DFT results

TiZrS3Se (Cm, no. 8) by PBEsol+SOC (remark: doubtful: the gap is so narrow that the bands may be crossed or inverted) => calculated direct band gap 0.205 eV
Mg2Al2Te4Se (P-3m1, no. 164), -0.5% uniaxial deformation along [1-100] by rVV10 => lowest ω_opt(Γ) (< 0 if imaginary) 27.58 cm^-1
SrNi2As2 (I4/mmm, no. 139), under biaxial strain of -1.5% in the (100) plane by OFR2 => calculated energy band gap 0.0 eV; vs experiment: unstrained SrNi2As2 (I4/mmm): band gap 0 eV (a metal, no gap)
BeCdO2 (Pmn21) by DFT-PBEsol => atomic volume 10 Å^3/atom
Al4N3P (P3m1, no. 156), P = 3 GPa by DFT-HSE06 => lowest ω_opt(Γ) (< 0 if imaginary) 105.3 cm^-1
Sc4Ir3 (R-3m, no. 166) by DFT-r2SCAN => phonon-limited basal-plane resistivity at 300 K 25.29 μΩ-cm, phonon-limited resistivity along the c axis at 300 K 22.20 μΩ-cm, electron-phonon coupling constant λ 0.291, electron mean free path (EMFP) at 300 K 7.079 nm
chalcopyrite MgSiN2 (I-42d, no. 122) by DFT-HSE06 => calculated energy band gap 4.8 eV; vs experiment: MgSiN2 (Pna21): band gap 5.6 eV (X-ray emission and absorption)
Hf2VSSe5 (P3m1, no. 156), using the Hf2SnSSe5 cell parameters by DFT-HSE06 => total magnetic moment per atom 0.1 μB per atom
Li2TlGaS4 (I-4, no. 82) by DFT (LDA) => electron effective mass m* 0.31 m_e
TaRh2 (Cmmm, no. 65) by DFT-PBEsol => lowest ω_opt(Γ) (< 0 if imaginary) 91.81 cm^-1
InBr2I (C2/m) by RPA@r2SCAN => E_f -0.6 eV atom⁻¹
anticotunnite Li2S, under biaxial strain of -1.5% in the (100) plane by DFT-HSE06 => calculated energy band gap 4.9 eV
BaSrO4 (Cmmm), -0.5% biaxial strain in the (100) plane by DFT-r2SCAN => longest Sr bond length in the first coordination shell 2.722 Å, ε_⊥ (normal to the (100) plane) 0.281 %
CsKCd2SPo2 (Cm, no. 8), (001) in-plane biaxial strain of +3.6%, no out-of-plane cell relaxation by r2SCAN+rVV10 => strain-induced change in total energy 12.64 meV/atom, mean in-plane stress (negative in compression) 1.414 GPa
MgCN2 (R-3m, no. 166), -2% uniaxial deformation along [11-20] by DFT-r2SCAN => c 14.15 Å, density 2.503 g/cm³, mean NN distance 1.462 Å, shortest N–neighbor distance in the first coordination shell 1.225 Å, longest N bond length in the first coordination shell 1.225 Å, average lateral strain 0.378 %; vs experiment: unstrained MgCN2 (R-3m): a = 3.273, c = 14.128 Å (powder X-ray diffraction)
Sr3Zn4 (Immm, no. 71) by DFT-r2SCAN => lowest ω_opt(Γ) (< 0 if imaginary) 58.61 cm^-1